DFT results

Q: What does GGA-PBE give for Mo4ZrHf [F-43m]?
A: The unit-cell edge length a is 7.591 angstrom.

Q: What does WC give for Os2LaSi2(1 0 0) [I4/mmm] (film 4.2 angstroms in thickness)?
A: The work function Φ is 3.85 eV.

Task: estimate the r²SCAN result for a nitrogen-on-oxygen substitution (N_O) (next to 2 Mg) in ZnCdMg2S2O2 [Pm] (dopant: N, 12.5%).
Answer: unit-cell edge length a 5.929 angstrom, unit cell dimension b 3.719 angstrom, unit cell dimension c 6.230 angstrom, doped-site bond distance d_avg, averaged over the 2 nearest neighbours 2.050 angstrom and relative variation of the volume per atom 0.545 %

Q: What does GGA-PBE give for B1 lead telluride(0 0 1) (film 16.4 angstroms in thickness)?
A: The avg. NN distance rNN is 3.154 angstrom, the film thickness t from the outermost nuclear positions is 13.10 angstrom and the minimum distance between any two atoms is 3.084 angstrom.

Task: estimate the GGA-PBEsol result for a neutral boron-site vacancy (V_B) (site 2 of 2) in Al2B3N5 [C2] (30-atom cell, μi = μi(pure element)).
Answer: E_form 7.60 eV

Task: estimate the HSE result for SnPb2SeTe2 [Imm2].
Answer: calculated band-gap energy 0.56 eV

Q: What does SevenNet-l3i5 (machine-learned potential) give for RuTiSr2O6 [P4/mmm]?
A: The E_form is -2.45 eV atom⁻¹.

Q: What does GGA-PBEsol give for Zn2HgCdS4(0 1 0) [Cm] (film 9.9 angstroms in thickness)?
A: The calculated band-gap energy is 1.61 eV.

Q: What does rev-vdW-DF2 give for neutral oxygen at an interstitial site (O_i) in GeBi2Te4 [R-3m] (simulation box of 28 atoms)?
A: The greatest distance moved by any host atom is 0.605 angstrom.

Task: estimate the GGA-PBE result for WTaC2(0 1 0) [C2/m] (film 7.8 angstroms in thickness).
Answer: work function Φ 4.44 eV

Task: estimate the PET-OMAD-S+D3(BJ) (machine-learned potential) result for an ultrathin sheet of W3SeS5.
Answer: E_form -0.79 eV atom⁻¹

Measurements on Ga2AlN3 (alloy, P63mc) find a band gap of 4.09 eV (film, photoluminescence peak).
Task: estimate the PBE0@PBE result for Ga2AlN3 [Imm2].
Answer: calculated maximum bandgap in the neighbourhood of the Fermi energy 4.459 eV and calculated E_LUMO − E_HOMO 4.459 eV

Task: estimate the DFT-LDA result for NiCo2Mo2 [I4/mmm].
Answer: magnetic moment 0.47 μB/atom

Task: estimate the GGA-PBEsol result for ZnHg2SeTe2(1 0 0) [Imm2] (film 4.4 angstroms in thickness).
Answer: E_vac − E_VBM 5.11 eV

Q: What does DFT-LDA give for Sn2CuCo(11-20) [P-3m1] (film 7.9 angstroms in thickness)?
A: The density of states within about 0.2 eV of the Fermi energy is 0.764 states/eV per atom.

Q: What does GGA-PBE give for the (11-20) surface of In2Ga3As5 [R3m] (4.1 Å film)?
A: The E_vac − E_VBM is 5.04 eV.